Computed values

PBEsol gives ordered Na0.75Li0.25S (No. 187) a hole conductivity effective mass (directional harmonic mean) of 0.791 m_e. rVV10 gives Cr substituting for W (next to 4 Mo and 4 W) in W3Mo4 (R3m) (1 in 12) a mean density of states in a window of roughly ±0.4 eV centred on E_F of 0.581 states/eV per atom. optB86b-vdW predicts that Se_I (next to 4 Hf) in Hf2P3I3 (No. 6) (8.33% Se) has a mean density of states in a window of roughly ±0.4 eV centred on E_F of 0.232 states/eV per atom. PBEsol predicts that the Co-Ag-Al compound CoAgAl2 (No. 123) has a unit-cell parameter a of 2.854 Å, a unit-cell edge length c of 6.684 Å, a crystal density of 6.733 g/cm^3, a mean NN distance of 2.540 Å and a minimum atomic pair distance r_min of 2.451 Å. PBE predicts that Mo_Ti (site 1 of 2) in titanium niobium silicide Ti3NbSi8 (No. 8) (1 in 6) has a mean density of states in a window of roughly ±0.4 eV centred on E_F of 0.406 states/eV per atom. PBE predicts that the Nb2CN(11-20) surface (No. 166) (6.3 Å film) has a mean density of states in a window of roughly ±0.2 eV centred on E_F of 0.559 states/eV per atom. PBE gives rock-salt AgCl (Fm-3m) an average volume per atom of 22.0 Å³ per atom. When AgCl (Fm-3m) is measured, the volume is 21.33 Å³/atom (diffraction). PBE predicts that C_N (next to 6 Al) in scandium aluminum nitride Sc4Al3N7 (No. 71) (7.14% C) (remark: doubtful) has a net μ_spin per cell of 0.146 Bohr magnetons and a largest on-site spin moment of 0.079 Bohr magnetons.